compound & space group & system & method & remark & result & observed \\
\hline
LaRhSn2 & R-3m & Ag substituting for Rh, 1 in 8 & GGA-PBEsol & - & density of electronic states g(E) within roughly 0.4 eV on either side of the Fermi level 0.491 states/eV per atom & - \\
hexagonal Rh2Zn4GeSi & P-6m2, hexagonal & - & PET-OMat-S (machine-learned potential) & - & heat of formation -0.35 eV per atom & - \\
tetragonal CuAgMnSiS4 & I-4, tetragonal & - & HSE06 hybrid DFT & - & heat of formation -0.71 eV per atom & - \\
tetragonal CaRuRhC2 & I-4m2, tetragonal & ruthenium-site manganese, 1 in 5 & DFT-LDA & - & density of electronic states g(E) within roughly 0.4 eV on either side of the Fermi level 0.373 states/eV per atom & - \\
orthorhombic CaMg2S3 & Immm, orthorhombic & - & DFT-LDA & doubtful & conduction-band effective mass 0.45 m_0 & - \\
Co3Pt4Ni & I4/mmm & - & GGA-PBEsol & - & magnetic moment per atom 0.98 Bohr magnetons per atom & - \\
(100)-oriented tetragonal MgZrSn surface & P4/nmm, tetragonal & 10.2 Å film & HSE06 hybrid DFT & doubtful: it includes the strain energy of another functional's geometry & γ_surf 1.34 J/m2 & - \\
AuIn8Bi2 & C2/m & (100) surface, 8.5 Å film & GGA-PBEsol & - & γ_surf 0.39 J/m2 & - \\
Pt7Au2 & P-31m & (0001) surface, 6.9 Å film & r2SCAN meta-GGA & - & workfunction 5.83 eV & - \\
monoclinic SrMoO4 & P2_1/c, monoclinic & molybdenum-site vanadium, 1 in 4 & HISS & - & calculated E_LUMO − E_HOMO 3.706 eV; total magnetization of the cell 1 Bohr magnetons; largest atomic spin magnetic moment 0.815 Bohr magnetons & - \\
B20 TcSi & - & silicon-site lead, 1 in 16 & HSE06 hybrid DFT & - & density of electronic states g(E) within roughly 0.4 eV on either side of the Fermi level 0.481 states/eV per atom & - \\
(11-20)-oriented rhombohedral AgMnSe2 surface & R3m, rhombohedral & 5.5 Å film & HISS & not the ground state & largest atomic spin magnetic moment 4.362 Bohr magnetons & - \\
CsNaMgCdSb2 & Cm & - & r2SCAN meta-GGA & - & ΔH_mix relative to CsNaCd2Sb2 (P-3m1) and CsNaMg2Sb2 (P-3m1) 3.198 meV/atom & - \\
SrZn2P2 & P-3m1 & Cu substituting for Zn, 1 in 12 & PET-OMat-S (machine-learned potential) & - & energy of substitution 0.64 eV & - \\
ScIr2Ga4 & R-3m & (0001) surface, 20.7 Å film & GGA-PBEsol & - & calculated energy gap 0.00 eV & - \\
(10-11)-oriented rhombohedral Fe3AlGe surface & R-3m, rhombohedral & 4.2 Å film & PBEsol+DMFT & - & largest lasting magnetic moment of any d shell in the paramagnetic regime 1.790 Bohr magnetons; largest unscreened (instantaneous) d-shell local moment 2.296 Bohr magnetons & - \\
YPd2Ga & Pnma & - & r2SCAN+D3(BJ)-ATM & - & atomic volume 18.0 Å3/atom & - \\
(100)-oriented tetragonal BaCuCrAs2 surface & I-4m2, tetragonal & 4.1 Å film & HISS & doubtful: it includes the strain energy of another functional's geometry & γ_surf 0.65 J/m2 & - \\
monoclinic Ba3Hf3As5P & Cm, monoclinic & - & r2SCAN meta-GGA & - & speed of sound (shear waves, polycrystal) 2.491 km/s; ΘD (elastic) 276.6 K & - \\
Co5Pd3 & P3m1 & (11-20) surface, 3.9 Å film & r2SCAN meta-GGA & - & magnetic moment per atom 1.40 Bohr magnetons per atom & - \\
(110)-oriented orthorhombic HfTiNbSi6 surface & Imm2, orthorhombic & 4.6 Å film & GGA-PBEsol & - & γ_surf 1.66 J/m2 & - \\
orthorhombic TaNbNi & Fmmm, orthorhombic & neutral tantalum-site vacancy, 36-atom cell & vdW-DF2 & - & density of electronic states g(E) within roughly 0.4 eV on either side of the Fermi level 1.038 states/eV per atom & - \\
(001)-oriented monoclinic Li2TeS3 surface & P2_1/c, monoclinic & 11.5 Å film & HSE06 hybrid DFT & - & calculated energy gap 1.80 eV & bulk Li2TeS3 (P21/c): optical gap 1.95 eV (at an unstated temperature, from the optical absorption spectrum) \\
rhombohedral TiPd4Al3 & R-3m, rhombohedral & neutral aluminum on the titanium site, 32-atom cell & r2SCAN meta-GGA & - & density of electronic states g(E) within roughly 0.4 eV on either side of the Fermi level 0.461 states/eV per atom & - \\